Calculations on tetragonal HgCs2SiTe4 (I-42m, #121) with r2SCAN+rVV10 yield a net spin moment of 0.00 Bohr magnetons per atom. With DFT (r2SCAN), we obtain for tetragonal AgTlF2 (P4/mmm, #123) a net spin moment of 0.00 Bohr magnetons per atom. Calculations on ZnIn2S4 (P21) with r2SCAN+rVV10 yield a net spin moment of 0.00 Bohr magnetons per atom. With r2SCAN+U, we obtain for monoclinic Ni2Na3O5 (P21/m, #11) (remark: the magnetic order is undecided) a net spin moment of 0.10 Bohr magnetons per atom. Calculations on cubic CaLiSb (F-43m, #216) with hybrid DFT (HSE06) yield a net spin moment of 0.00 Bohr magnetons per atom. Calculations on orthorhombic PtRh3Ce2Si4 (Ibam, #72) with DFT (r2SCAN) yield a net spin moment of 0.01 Bohr magnetons per atom. Calculations on triclinic Zr2Fe2Li4O9 (P-1, #2) with r2SCAN+U yield a net spin moment of 0.00 Bohr magnetons per atom. With DFT (r2SCAN), we obtain for cubic Co3Mn (Fm-3m, #225) a net spin moment of 2.27 Bohr magnetons per atom. Experimentally, Co0.75Mn0.25 (alloy, Fm-3m) has a saturation moment per atom of 0.5 μB (magnetisation). With DFT (PBE), we obtain for tetragonal InNaTe2 (I4/mcm, #140) a net spin moment of 0.00 Bohr magnetons per atom. Calculations on cubic Rh2YLi (Fm-3m, #225) with DFT (PBE) yield a net spin moment of 0.00 Bohr magnetons per atom. Calculations on NH4FeS2 (I-42d) with DFT (r2SCAN) yield a net spin moment of 0.00 Bohr magnetons per atom. With r2SCAN+rVV10, we obtain for rhombohedral AlCu3K3F12 (R-3m, #166) a net spin moment of 0.00 Bohr magnetons per atom.